tetragonal K₂SnBr₆ in P4/mnc, -1% uniaxial strain along [100] by PBE => theoretical Eg^dir 1.577 eV
AlBN₂ in P6̄m2 by vdW-DF-C09 => volume 10.6 Å³ per atom
Cd₅S₃Se₂ in R3m, -1% biaxial strain in the (0001) plane by PET-OMAD-S+D3(BJ) (machine-learned potential) (remark: without LO-TO splitting) => highest-frequency Γ mode without LO–TO splitting 306 cm-1
Ta₂NbN₃ in P6̄2m, at 4 GPa by rSCAN => D(EF) 0.103 states/eV per atom
LiMg4As3 in P-6m2 by revPBE => theoretical band gap Eg 0.00 eV
Ga3AlO6 in Cm, +1.6% biaxial strain in the (001) plane by PBEsol => cell length a 12.39 Å, b 3.073 Å, lattice constant c 5.720 Å, D_calc 5.214 g/cm³, average nearest-neighbor distance ⟨dNN⟩ 1.844 Å, distance from gallium to the closest atom in its first coordination shell 1.829 Å
rock-salt TmSb by PBEsol (remark: without LO-TO splitting) => highest-frequency Γ mode without LO–TO splitting 141 cm-1
rutile HfO₂ in P4₂/mnm by r²SCAN => volume 12.4 Å³ per atom [measured: HfO2 (P21/c): volume = 11.53 Å³/atom (diffraction)]
BiSbSeTe₂ in P2₁/m by PBE+D3(BJ) => volume 31.0 Å³ per atom
Eu₂STe in P4/mmm by r²SCAN => theoretical band gap Eg 0.00 eV
Sr₃NBi in Pm3̄m by PBEsol => volume 27.8 Å³ per atom
TaMoN2 in P-3m1, +1.6% biaxial strain in the (10-10) plane by PET-OMAD-S (machine-learned potential) => strain energy 11.10 meV/atom, mean biaxial stress (tension positive) 10.95 GPa
TlNaCl₂ in P4/mmm by GW (G0W0 from PBE) => theoretical Eg^dir 4.941 eV
La₂PN in P4/mmm by r²SCAN => polycrystalline shear modulus in the Voigt-Reuss-Hill approximation 57.22 GPa, Young's modulus (Voigt–Reuss–Hill average) 142.2 GPa, elastic modulus C11 162.4 GPa, elastic modulus C12 61.77 GPa, elastic modulus C13 47.28 GPa, elastic modulus C33 192.8 GPa
KLaHf₂O₆ in Amm2 by PBEsol => volume 13.6 Å³ per atom
Ru₄SiGe in P6̄m2 by MACE-MPA-0 (machine-learned potential) => softest optical mode frequency at q = 0 (negative if unstable) -93.25 cm-1
Pb2TeO5 in C2/c by SevenNet-0 (machine-learned potential) => heat of formation -1.18 eV per atom
In2GaAlO6 in R3, +2% uniaxial strain along [0001], other dimensions held by optB88-vdW => directional harmonic mean hole mass ⟨1/mh*⟩⁻¹ 1.641 mₑ
wurtzite CdSe in P63mc, started as Cmc21 by SCAN => volume 28.7 Å³ per atom [measured: volume = 28.05 Å³/atom (diffraction)]
MnC₂O₆ in P2₁/c, -2.4% biaxial strain in the (001) plane by PBE+D3(BJ) => net magnetic moment μ 0.33 Bohr magnetons per atom
Ga₃Al₃N₅P in P3m1 by PET-MAD-S 1.6 (machine-learned potential) => bulk modulus B0 168 GPa
TiTa₂Si₆ in C222, -3% uniaxial strain along [010] by LDA => volume 13.6 Å³ per atom
NbW₂MoSi₈ in P2/m, +2.25% biaxial strain in the (010) plane, other dimensions held by LDA => N(E) within ~0.4 eV of EF 0.224 states/eV per atom, mean biaxial stress (tension positive) 10.77 GPa
Sc₂InAlN₄ in Pmmm, -1.5% biaxial strain in the (001) plane by PBEsol => directional harmonic mean hole mass ⟨1/mh*⟩⁻¹ 0.316 mₑ, strain energy 7.400 meV/atom, mean biaxial stress (tension positive) -7.160 GPa
Hf₂TiCN₂ in P3m1 by PW91 => N(E) within ~0.2 eV of EF 0.308 states/eV per atom
Ni₈GeSi₇ in Pm, +1.5% uniaxial strain along [100] by PBE => cell length a 5.315 Å, b 3.304 Å, D_calc 6.157 g/cm³, average nearest-neighbor distance ⟨dNN⟩ 2.302 Å, distance from silicon to the closest atom in its first coordination shell 2.290 Å, maximum first-shell bond length around silicon 2.726 Å
HfZrTiO₆ in P3m1 by PBE => cell length a 3.566 Å, lattice constant c 8.589 Å, D_calc 7.261 g/cm³, average nearest-neighbor distance ⟨dNN⟩ 2.126 Å
CdHgZnSe₃ in Imm2 by revTPSS (remark: doubtful: it includes the strain energy of another functional's geometry) => heat of formation -0.41 eV per atom
InSc₂N₃ in P3̄m1, +1.6% biaxial strain in the (0001) plane by PBE+rVV10L => theoretical Eg^dir 2.191 eV
tetragonal FeS by r²SCAN+rVV10 => volume 15.8 Å³ per atom [measured: volume = 16.98 Å³/atom (diffraction)]
ZrTiN₂O in Cm, -0.8% uniaxial strain along [100] by PBEsol => maximum first-shell bond length around zirconium 2.443 Å, mean strain normal to the load axis 0.315 %
RuCuAl in F4̄3m by PET-OMat-S (machine-learned potential) => heat of formation 0.22 eV per atom